Sc2GeSiO7 (Cm) by DFT (PBEsol) (remark: doubtful) => CBM effective mass 2.20 m_e
PtSn4 (Ccce), (001) surface, 9.6 Å film by DFT (PBEsol) => mean density of states in a window of roughly ±0.2 eV centred on EF 0.554 states/eV per atom
hafnium tantalum carbide (HfTaC₂) (Cm, no. 8) by DFT (PBE) => mean density of states in a window of roughly ±0.4 eV centred on EF 0.256 states/eV per atom
hafnium molybdenum arsenide (HfMoAs₄) (Cm, no. 8) by PET-OMAD-S (machine-learned potential) => arithmetic mean of the Voigt and Reuss shear moduli 76.29 GPa, VRH-averaged elastic modulus E 189.8 GPa
tin germanide (SnGe) (P3m1, no. 156), Sb dopant on a Ge site (next to 4 Ge), 1-in-12 replacement by DFT (PBEsol) (remark: doubtful: it includes the strain energy of another functional's geometry) => energy of substitution 0.2 eV
Pb₂K₂PSb (P3m1, no. 156), Ge dopant on a P site, 1-in-4 replacement by DFT (PBE) (remark: doubtful) => total spin magnetic moment of the cell 0.112 Bohr magnetons, highest spin moment of any atom 0.027 Bohr magnetons
BaGa2As2 (P21/c) by DFT (PBEsol) => cell length a 7.449 Å, lattice parameter b 9.872 Å, unit-cell parameter c 7.638 Å, theoretical density 5.594 g/cm3, mean NN distance 2.663 Å, conventional unit cell angle β 115.6 degrees [measured: a = 7.495 Å (single crystal, single-crystal X-ray diffraction, on the paper's own axes); BaGa2As2 (phase not stated): density = 5.53 g/cm³ (200 K, calculated from X-ray cell)]
magnesium zinc fluoride (MgZnF₄) (Cmmm, no. 65) by SevenNet-0 (machine-learned potential) => V/N 12 Å3/atom